DFT results

We ran PET-OMat-S (machine-learned potential) on LaNiLi intermetallic (P-62m) and found that its formation energy per atom is -0.16 eV atom⁻¹. When scandium indium nitride (ScInN2) (Pmn2_1) (+1.6% strain applied along the [001] axis) is calculated with DFT-LDA, the directional harmonic mean hole mass ⟨1/mh*⟩⁻¹ is 1.028 m_0, the strain energy Es is 0.895 meV per atom and the stress along the uniaxial loading direction (positive for tension) is 1.282 GPa. In the lab, ScNbO4 (monoclinic wolframite-type, P2/c) shows a band gap of 4.8 eV (powder, UV-vis diffuse reflectance). When scandium orthoniobate (ScNbO4) (P-4m2) is calculated with B3LYP, the calculated min. direct gap is 3.708 eV. When platinum nickel silicide (PtNi4Si5) (P4/mmm) is calculated with GGA-PBEsol, the volume is 11.7 Å^3/atom. Measurements on unstrained Sr2PdO3 (Immm) find a volume of 15.10 Å³/atom (diffraction). When Sr2PdO3 (Immm) (-1% uniaxial strain along [001]) is calculated with PET-OMat-S+D3(BJ) (machine-learned potential), the volume is 15.0 Å^3/atom. We ran DFT-LDA on Cd4ZnS3Se2 (R3m) (under biaxial strain of +2.4% in the (0001) plane) and found that its calculated Eg is 0.41 eV. We ran GGA-PBE on silver aluminum oxide (AgAlO2) (R3m) and found that its ρ_calc is 6.241 g cm⁻³, its mean distance to the closest neighbouring atom is 1.993 Å, its a-axis lattice constant is 2.894 Å, its cell parameter along the c axis is 18.36 Å and its average Al-site bond length (6 nearest neighbors) is 1.936 Å. We ran rVV10 on NbW intermetallic (Pm-3m) and found that its density of states N(E) averaged over approximately EF ± 0.2 eV is 0.668 states/eV per atom and its avg. Fermi velocity vF is 7.290 10⁵ m/s. When strontium lead hafnium oxide (SrPbHf2O6) (P4/mmm) is calculated with r²SCAN (remark: doubtful), the directional harmonic mean hole mass ⟨1/mh*⟩⁻¹ is 1.495 m_0. When PbSnSeTe (P4/mmm) (+3% strain applied along the [100] axis) is calculated with r²SCAN, the strain energy Es is 4.645 meV per atom and the stress along the uniaxial loading direction (positive for tension) is 1.627 GPa. We ran GGA-PBEsol on W2GeSi3 (Amm2) and found that its volume is 13.7 Å^3/atom. We ran r²SCAN on tantalum vanadium carbide (Ta2VC3) (C2/c) (applied [100]–[010] shear of +3.38%) and found that its density of states N(E) averaged over approximately EF ± 0.4 eV is 0.415 states/eV per atom, its strain energy Es is 7.889 meV per atom and its τ_shear is 6.779 GPa. When potassium lanthanum chromium oxide (KLaCrO4) (Cmcm) (Amm2 ordering, 78% unlike pairs) is calculated with GGA-PBE, the volume is 13.3 Å^3/atom. When Sc2AlBN4 (Cm) is calculated with PET-MAD-S 1.6 (machine-learned potential), the volume is 11.2 Å^3/atom. When alpha-caustic soda is calculated with PET-OMat-S (machine-learned potential) (remark: without LO-TO splitting), the maximum zone-center phonon frequency (no LO-TO splitting) is 3723 cm^-1. When HfSiC2 (P-4m2) is calculated with GGA-PBEsol, the frequency of the lowest Γ-point optical mode (negative values denote imaginary frequencies) is 211.4 cm^-1.